Computed values

- barium hexaferrite [No. 194]: revPBE+D3 (remark: D3 may have made this false) spin moment of Fe 3.58 μB, spin moment of O 0.40 μB; vs observed: ordered moment = 4.27 μB (single crystal, for Fe, 4 K, single-crystal neutron diffraction)
- FeTe2O5Br [P21/c]: B3LYP spin moment of Fe 3.91 μB; vs observed: ordered moment = 4.02 μB (single crystal, for Fe, amplitude of incommensurate modulated moment, combined 1.8 K and 5 K data, neutron diffraction)
- ferberite (iron tungstate): revPBE spin moment of Fe 3.36 μB; vs observed: ordered moment = 4.75 μB (for Fe, at 30 K, by neutron diffraction, on a powder)
- CaFeSi2O6 [No. 15]: revPBE spin moment of Fe 3.42 μB
- triiron phosphide [No. 82]: PBE0 spin moment of Fe 3.16 μB; vs observed: ordered moment = 1.84 μB (Fe3P type, for Fe, Fe(II) site, neutron diffraction)
- Ba2BiFeS5 [Pnma]: r2SCAN+D4 spin moment of Fe 3.47 μB; vs observed: ordered moment = 3.78 μB (for Fe, at a low temperature, by neutron diffraction, on a powder)
- MgFe2O4 [Imma]: LAK spin moment of Fe 3.90 μB; vs observed: MgFe2O4 (spinel, Fd-3m): ordered moment = 3.89 μB (for Fe, Fe3+ on tetrahedral A site, 14 mol% Mg on A sites, neutron diffraction)
- dicalcium ferrite [No. 62]: optB88-vdW spin moment of Fe 3.45 μB; vs observed: ordered moment = 4.5 μB (for Fe, 4.2 K)